First-principles data

| compound | space group | functional | result | experiment |
|---|---|---|---|---|
| Mn(NH2)2 | Ibam, no. 72 | r2SCAN | atomic volume 10 Å^3/atom | Mn(NH2)2 (I41/acd): volume 9.42 Å³/atom (diffraction) |
| BaB2O3F2 | P321, no. 150 | r2SCAN | atomic volume 11 Å^3/atom | - |
| Na2BeSi5O12 | C2, no. 5 | r2SCAN | calculated density 3.28 g/cm³; formation energy ΔEcp relative to the most competing phases 101 meV/atom; cohesive energy of the solid 5.97 eV/atom | - |
| TlBaBiF6 | P-6, no. 174 | HSEsol | net spin moment 0.0 μB per atom | - |
| Cs7Cu2Cl11 | Pmm2, no. 25 | r2SCAN+rVV10 | formation enthalpy -1.9 eV/atom | - |
| Ti3N4 | I4/mmm, no. 139 | a learned potential, which relaxed it where DFT didn't | volume from machine-learning force field relaxation without DFT refinement 10.16 Å^3/atom; MLIP formation energy of the MLIP-relaxed structure -1.295 eV/atom; energy above the hull after geometry optimization with a machine-learning force field alone 250 meV/atom | - |
| BaRh2BiSb | I4mm | r2SCAN | formation enthalpy -0.6 eV/atom | - |
| OsIrZn2 | P63/mmc, no. 194 | r2SCAN | formation enthalpy 0.0 eV/atom | - |
| TlTaOI4 | C2, no. 5 | HSE06 | calculated lowest direct bandgap 1.63 eV | - |
| TmWIr6 | P4/mmm, no. 123 | r2SCAN | calculated density 20.61 g/cm³; DOS at the Fermi level 0.468 per eV per atom | - |
| MnV2O6 | C2, no. 5 | r2SCAN | calculated density 2.04 g/cm³; formation energy ΔEcp relative to the most competing phases 76 meV/atom; cohesive energy of the solid 5.68 eV/atom | - |
| Co2(OH)3Br | R-3m, no. 166 | PBE | net spin moment 0.0 μB per atom | - |
| CaLu4ON4 | I4/mmm, no. 139 | r2SCAN | calculated density 10.08 g/cm³; formation energy ΔEcp relative to the most competing phases 9 meV/atom; cohesive energy of the solid 6.43 eV/atom | - |
| Ba2MnO3 | C2/c, no. 15 | r2SCAN+U | calculated density 5.86 g/cm³; formation energy ΔEcp relative to the most competing phases -20 meV/atom | - |
| CaGa2As2 | R-3m, no. 166 | HSE06 | calculated energy gap 0.4 eV | - |
| BeC3N2 | P21, no. 4 | r2SCAN | formation enthalpy -0.3 eV/atom | - |